First-principles data

## Ag4BrCl3 (Pm-3m)
PBEsol results
transverse speed of sound in a polycrystal: 1.186 km/s
elastic Debye temperature: 145.7 K

## Hf2TaC2N (P3m1)
r2SCAN results
elastic constant C33: 508.0 GPa
elastic constant C44: 203.0 GPa
Drude plasma energy (mean over directions): 5.130 eV
Drude plasma energy (in the basal plane): 5.527 eV
Drude plasma energy (along c): 4.223 eV
resistivity times mean free path, ρλ (mean over directions): 13.40 10⁻¹⁶ Ω m²

## W2RuPt (Pmm2)
r2SCAN results
remark: without LO-TO splitting
highest zone-center phonon frequency: 198 cm⁻¹

## Ti3NbC4 (Pm-3m, cubic)
PBEsol results
density: 5.793 g/cm³
mean distance to the nearest neighbour: 2.168 Å
lattice constant a: 4.337 Å
mean distance from Ti to its 6 nearest neighbours: 2.168 Å
mean distance from Nb to its 6 nearest neighbours: 2.168 Å

## SrAl4 (I4/mmm, tetragonal)
PBEsol results
volume: 21.7 Å³ per atom

## Li2O (Fm-3m)
revPBE results
calculated band gap: 5.05 eV
lab value: band gap 8.0 eV

## anatase-type zirconium oxide
PBEsol results
density: 4.796 g/cm³
mean distance to the nearest neighbour: 2.067 Å
lattice constant a: 4.001 Å
lattice constant c: 10.66 Å
mean distance from the Zr site to its 6 nearest neighbours: 2.093 Å
lab value: ZrO2 (monoclinic, P21/c): density 5.65 g/cm³

## PdIn (Pm-3m)
PET-OMAD-S (machine-learned potential) results
shear modulus (Hill average): 35.70 GPa
Young's modulus (Hill average): 97.89 GPa
elastic constant C11: 149.7 GPa
elastic constant C12: 114.8 GPa
elastic constant C44: 57.46 GPa
Poisson's ratio (Hill average): 0.371

## Mo3Al (Pm-3m, cubic)
PBEsol results
lowest optical phonon at the zone centre (negative if imaginary): 152.6 cm⁻¹

## HgZnS2 (P63mc, hexagonal)
revTPSS results
mean electron effective mass: 0.08 electron masses

## Nb3ZrN4 (P-6m2, hexagonal)
PBEsol results
formation energy: -1.45 eV per atom

## InAlN2 (P3m1), +0.8% biaxial strain in the (0001) plane
HSE06@PBE results
calculated smallest direct gap: 2.050 eV
lab value: Al0.5In0.5N (alloy, wurtzite, P63mc): optical gap 2.56 eV (film, sputtered on sapphire, degenerate n-type 10^20-10^21 cm-3, Burstein-Moss shifted)

## Ba2Mg4Sb3As (Cm)
PBEsol results
density: 4.447 g/cm³
mean distance to the nearest neighbour: 2.919 Å
lattice constant a: 17.87 Å
lattice constant b: 4.689 Å
lattice constant c: 8.119 Å
β of the conventional cell: 117.0 °

## zincblende cadmium(II) telluride, +0.8% uniaxial strain along [110]
PBEsol+D3 results
calculated band gap: 0.83 eV
lab value: unstrained CdTe (sphalerite, F-43m): band gap 1.5 eV (at Γ)

## BAl2PAs2 (P3m1, trigonal)
PET-OMat-S (machine-learned potential) results
elastic constant C44: 45.98 GPa
Poisson's ratio (Hill average): 0.248
Vickers hardness (empirical estimate): 7.647 GPa
longitudinal speed of sound in a polycrystal: 6.588 km/s
transverse speed of sound in a polycrystal: 3.811 km/s
elastic Debye temperature: 468.0 K

## AlB2N2P (P3m1), +1.5% biaxial strain in the (0001) plane
PBEsol results
remark: without LO-TO splitting
highest zone-center phonon frequency: 1039 cm⁻¹

## CsCl-type ScRh
PBEsol results
calculated band gap: 0.00 eV
lab value: band gap 0 eV (CsCl type, a metal, no gap)

## RuW2MoC4 (Pmm2, orthorhombic)
PBEsol results
bulk modulus: 389 GPa

## C15 MgCu2
LDA results
remark: doubtful: it includes the strain energy of another functional's geometry
formation energy: -0.13 eV per atom
lab value: formation enthalpy -35 kJ/mol (C15)

## α-lithium metaaluminate, -4.5% uniaxial strain along [0001], other dimensions held
HSE06@PBE results
calculated smallest direct gap: 8.581 eV

## Mg3ZnO4 (P4/mmm, tetragonal), -0.8% biaxial strain in the (001) plane
PBEsol results
calculated band gap: 2.59 eV

## AuIn2 (Fm-3m), +1% uniaxial strain along [001]
PBE+D3(BJ) results
volume: 23.9 Å³ per atom
lab value: unstrained AuIn2 (Fm-3m): volume 22.91 Å³/atom (diffraction)

## zincblende beryllium selenide (F-43m, cubic), +2.4% uniaxial strain along [110], other dimensions held
PBEsol results
energy relative to the unstrained cell: 4.188 meV/atom
uniaxial stress, positive in tension: 3.580 GPa

## MgZnSSe (P3m1, trigonal), at 1.5 GPa
LDA results
mean electron effective mass: 0.17 electron masses

## KLi3F4 (Pm-3m, cubic)
PBEsol results
shear modulus (Hill average): 29.53 GPa
Young's modulus (Hill average): 74.13 GPa
highest zone-centre vibration of the computed cell: 482.1 cm⁻¹
Poisson's ratio (Hill average): 0.255
longitudinal speed of sound in a polycrystal: 6.240 km/s
transverse speed of sound in a polycrystal: 3.578 km/s

## copper (Fm-3m, cubic), -1.6% biaxial strain in the (001) plane
r2SCAN results
volume: 11.3 Å³ per atom
lab value: unstrained Cu (Fm-3m): volume 11.49 Å³/atom (180 K, diffraction)

## α-gallia, at 12 GPa
PBEsol results
bulk modulus: 271 GPa
lab value: Ga2O3 (R-3c) at ambient pressure: bulk modulus 220 GPa (powder, synchrotron X-ray diffraction in a diamond-anvil cell)

## HgZn2S3 (I-4m2, tetragonal)
PBEsol results
remark: doubtful
static dielectric constant: 13.6

## AlB3N4 (P-43m, cubic)
PBEsol results
shear modulus (Hill average): 241.5 GPa
Young's modulus (Hill average): 577.4 GPa
highest zone-centre vibration of the computed cell: 1020 cm⁻¹
energy of mixing from BN and AlN in the F-43m structure: 300.2 meV/atom
Poisson's ratio (Hill average): 0.195
Vickers hardness (empirical estimate): 36.47 GPa

## zincblende aluminium antimonide
PBEsol results
longitudinal speed of sound in a polycrystal: 4.684 km/s
transverse speed of sound in a polycrystal: 2.628 km/s
elastic Debye temperature: 283.0 K
lab value: longitudinal speed of sound 4.91 km/s, transverse speed of sound 2.84 km/s, Debye temperature 292 K (zincblende, 300 K)

## Zn2SSe (P-4m2), +4.5% biaxial strain in the (001) plane
LDA results
volume: 20.8 Å³ per atom

## ZnIn2Se4 (I-4)
PET-OMAD-S (machine-learned potential) results
shear modulus (Hill average): 17.89 GPa
Young's modulus (Hill average): 45.46 GPa
elastic constant C11: 46.31 GPa
elastic constant C12: 27.44 GPa
elastic constant C13: 25.34 GPa
elastic constant C33: 48.12 GPa